## Al2MnO4 spinel (space group Fd-3m)
B3LYP results
bulk modulus: 193 GPa
measured: bulk modulus = 200 GPa (single crystal, Brillouin scattering)

## PRe2 (space group Pnma)
vdW-DF3-opt2 results
bulk modulus: 308 GPa
measured: bulk modulus = 304 GPa (powder)

## CeVO4 (space group I41/amd)
PBE0, Reuss's bound, as under hydrostatic pressure results
bulk modulus: 113 GPa
measured: bulk modulus = 118.9 GPa (zircon, high-pressure powder XRD)

## rhodochrosite (CMnO3) (space group R-3c)
r2SCAN+U results
bulk modulus: 110 GPa
measured: bulk modulus = 114 GPa (rhodochrosite, 300 K)